Computed values

Ti2SiC (R3m) / LAK / calculated E<sub>gap</sub> 0.00 eV
alpha-PbO2-type GeO<sub>2</sub>, -0.75% biaxial strain in the (001) plane / LAK / mean atomic volume 9.2 Å³ per atom [experiment: unstrained GeO2 (P42/mnm): volume = 9.23 Å³/atom (diffraction)]
TiWPtAl<sub>3</sub> (#38), -3% uniaxial strain along [010] / r2SCAN+SOC / mean density of states in a window of roughly ±0.2 eV centred on E<sub>F</sub> 0.285 states/eV per atom / strain energy per atom 5.861 meV per atom / applied uniaxial stress (σ > 0 for tension) -4.231 GPa
CsRbAgSb (#40), -1.5% biaxial strain in the (001) plane / r²SCAN / a-axis length 6.620 Å / unit cell dimension b 8.359 Å / unit cell dimension c 11.44 Å / mass density 4.699 g/cc / average nearest-neighbor distance 3.256 Å / minimum first-shell distance around Ag 2.688 Å
Y<sub>2</sub>CN<sub>2</sub>O<sub>2</sub> (#164), +3% biaxial strain in the (0001) plane / GGA-PBEsol / mean atomic volume 14.2 Å³ per atom
Ga<sub>2</sub>S<sub>3</sub> (#44), +1% biaxial strain in the (001) plane, other dimensions held / GGA-PBEsol (remark: without LO-TO splitting) / top zone-centre optical mode 391 cm^-1 [experiment: unstrained Ga2S3 (Cc): highest zone-centre phonon = 411 cm⁻¹ (powder, infrared spectroscopy)]
SrAuP (#187) / AM05 / K<sub>0</sub> 71 GPa
PNSe (P32) / DSH / calculated minimum vertical band gap 3.285 eV
Sn<sub>2</sub>PbSi (#122) / PET-OMat-S (machine-learned potential) / elastic stiffness c44 27.96 GPa / max. Γ phonon freq. (computed cell) 304.6 cm^-1 / Hill-averaged Poisson ratio 0.260 / polycrystalline longitudinal elastic wave velocity v<sub>l</sub> 3.371 km s⁻¹ / v<sub>t</sub> (polycrystal) 1.920 km s⁻¹ / elastic-constant Debye temperature T<sub>D</sub> 197.2 K
Zr<sub>3</sub>PtNi<sub>2</sub>Zn<sub>3</sub> (#189) / PET-OMat-S (machine-learned potential) / formation enthalpy -0.55 eV/atom
LaVO<sub>4</sub> (#88), started as I41/a / PET-OMAD-S (machine-learned potential) / mean atomic volume 13.6 Å³ per atom [experiment: LaVO4 (P21/c): volume = 13.91 Å³/atom (diffraction)]
Fr<sub>2</sub>Ga<sub>2</sub>Sb<sub>2</sub>O (#12) / r2SCANh / calculated minimum vertical band gap 1.123 eV
InGaSSe (#156), -1.5% biaxial strain in the (0001) plane / r2SCAN+D3(BJ) / mean atomic volume 24.9 Å³ per atom
PbAgBi (P63mc) / WC / calculated E<sub>gap</sub> 0.00 eV
Zr<sub>8</sub>Ni<sub>3</sub>Ge (#89) / PET-OMat-S (machine-learned potential) / elastic stiffness c44 36.62 GPa / Hill-averaged Poisson ratio 0.390 / polycrystalline longitudinal elastic wave velocity v<sub>l</sub> 4.542 km s⁻¹ / v<sub>t</sub> (polycrystal) 1.926 km s⁻¹ / elastic-constant Debye temperature T<sub>D</sub> 243.6 K
YAu<sub>2</sub>AgGa<sub>2</sub> (#164) / TM (remark: doubtful: it includes the strain energy of another functional's geometry) / formation enthalpy -0.50 eV/atom
Pd<sub>3</sub>Al (#139) / SCAN / mean density of states in a window of roughly ±0.2 eV centred on E<sub>F</sub> 0.450 states/eV per atom / average band velocity magnitude at E<sub>F</sub> 5.501 10⁵ m/s
LaRu<sub>2</sub>GeP (#107) / r²SCAN / a-axis length 4.178 Å / unit cell dimension c 10.27 Å / mass density 8.236 g/cc / average nearest-neighbor distance 2.531 Å / minimum first-shell distance around Ge 2.451 Å / distance from Ge to its farthest first-shell neighbor 2.831 Å
RhNi<sub>2</sub>Sn (#123) / optB88-vdW / mean atomic volume 13.9 Å³ per atom
LiVPd<sub>2</sub> (#123) / HISS / mean atomic volume 13.6 Å³ per atom
Ta<sub>2</sub>CrIr (#123), -3.6% biaxial strain in the (001) plane, other dimensions held / GGA-PBEsol (remark: without LO-TO splitting) / top zone-centre optical mode 302 cm^-1
SrP (#189) / r²SCAN / mean atomic volume 28.5 Å³ per atom [experiment: volume = 28.14 Å³/atom (diffraction)]
RuIrAu<sub>2</sub> (#119) / SevenNet-0 (machine-learned potential) (remark: without LO-TO splitting) / top zone-centre optical mode 141 cm^-1
CaGaH<sub>5</sub> (#216) / MS2 / hole conductivity effective mass (directional harmonic mean) 0.515 m0